[PBEsol] Pd2CuSn (Pmmn): volume = 15.1 Å³ per atom
[PET-OMat-S (machine-learned potential)] SrPbO3 (R-3c): volume = 15.4 Å³ per atom [measured: SrPbO3 (Pnma): volume 14.54 Å³/atom (diffraction)]
[EAM (force field)] MoPd2 (Immm): volume = 15.8 Å³ per atom
[HISS] Cr3Pd (Pm-3n): volume = 11.9 Å³ per atom